Computed values

CrFI₂ (No. 71) was studied in rev-vdW-DF2, where its atomic volume equals 25.7 A^3/atom.
chromium bismuth telluride (CrBiTe₂) (No. 166) (under 1.5 GPa) was studied in DFT (PBEsol), where its relative change in volume ΔV/V0 equals -3.372 %.
MgZnO2 (P3m1) (+3% uniaxial strain along [11-20]) was studied in rSCAN, where its average electron effective mass equals 0.27 m0.
Within DFT (PBEsol), FeCo4Sn5 (P4/mmm) is found to have a calculated Eg of 0.00 eV.
the Pd-Li compound Pd₈Li (No. 139) was studied in MACE-MPA-0 (machine-learned potential), where its lowest Γ-point phonon frequency excluding acoustic modes (imaginary reported as negative) equals 91.06 cm^-1.
Within rVV10, C₁₄H₂₄N₂NiO₁₅P₄ (No. 15) (under 1 GPa) (remark: doubtful) is found to have a maximum first-shell bond length around oxygen of 1.759 Å.
YGeTaO₆ (No. 102) was studied in r2SCAN meta-GGA, where its C13 equals 134.7 GPa, its C33 equals 466.7 GPa, its C44 equals 77.90 GPa, its isotropic Poisson ratio (VRH) equals 0.299, its polycrystalline longitudinal sound velocity equals 7.089 km/s and its shear sound speed (polycrystalline) equals 3.794 km/s.
Within DFT (PBEsol), Cd₂Ge₂PBi₂As (No. 1) (ordered, space group P1, 67% unlike pairs) is found to have an atomic volume of 28.2 A^3/atom.
Within SevenNet-l3i5 (machine-learned potential), the Ni-Ag-Al compound Ni₂AgAl₅ (No. 44) is found to have a lowest Γ-point phonon frequency excluding acoustic modes (imaginary reported as negative) of -31.03 cm^-1.
Cd₅SSeTe₃ (No. 8) (+3% biaxial strain parallel to (001)) was studied in DFT (PBEsol), where its atomic volume equals 31.4 A^3/atom.
Within BEEF-vdW, the Co-Ni-Cu compound Co₅NiCu (No. 107) is found to have a net magnetization of 1.23 μB per atom.
Within HSE06+D3, Al₃GaS₄F₄ (No. 156) is found to have a C13 of 10.08 GPa, a C33 of 19.29 GPa, a C44 of 8.18 GPa and an isotropic Poisson ratio (VRH) of 0.245.
Within r2SCAN meta-GGA, Co5Al (P4/mmm) (remark: doubtful: the cell is unstable against strain in DFT) is found to have a compression modulus of 188 GPa.
PtB₂SiO₆ (No. 148) was studied in r2SCAN meta-GGA, where its density of states within about 0.2 eV of the Fermi energy equals 0.981 states/eV per atom.
Within HSE06 hybrid DFT, cesium rubidium indium bromide (CsRbIn₂Br₄) (No. 1) is found to have a calculated Eg of 2.88 eV.
vanadium molybdenum oxide (V₂MoO₈) (No. 12) was studied in DFT-LDA, where its density of states within about 0.4 eV of the Fermi energy equals 0.177 states/eV per atom.
Within MACE-MPA-0 (machine-learned potential), lanthanum rhodium phosphide (LaRh₂P) (No. 65) is found to have a compression modulus of 143 GPa.
Within rVV10, lead bismuth sulfide (PbBi₂S₄) (No. 166) is found to have a calculated minimum direct band gap of 0.771 eV.
Within PET-OMat-S (machine-learned potential), TaWIr3Co3 (Amm2) is found to have a lowest Γ-point phonon frequency excluding acoustic modes (imaginary reported as negative) of 93.76 cm^-1.
Within DFT-LDA, C₁₀H₈BrP₃O₂ (No. 11) (remark: doubtful: it includes the strain energy of another functional's geometry) is found to have an enthalpy of formation of -0.14 eV atom⁻¹.
Li₂CdSTe (No. 156) was studied in DFT (PBEsol), where its atomic volume equals 21.7 A^3/atom.
the In-Sn compound In₅Sn₂ (No. 12) (uniaxial strain ε = +1.5% along [100]) was studied in MACE-MPA-0 (machine-learned potential), where its atomic volume equals 27.4 A^3/atom.
When PbO (P4/nmm) is measured, the smallest direct gap is 2.84 eV (300 K, optical absorption). α-plumbous oxide was studied in HSE06 hybrid DFT, where its calculated minimum direct band gap equals 3.262 eV.
Mg3RuPd2InGe2 (Amm2) was studied in HSE06 hybrid DFT, where its density of states within about 0.2 eV of the Fermi energy equals 0.360 states/eV per atom.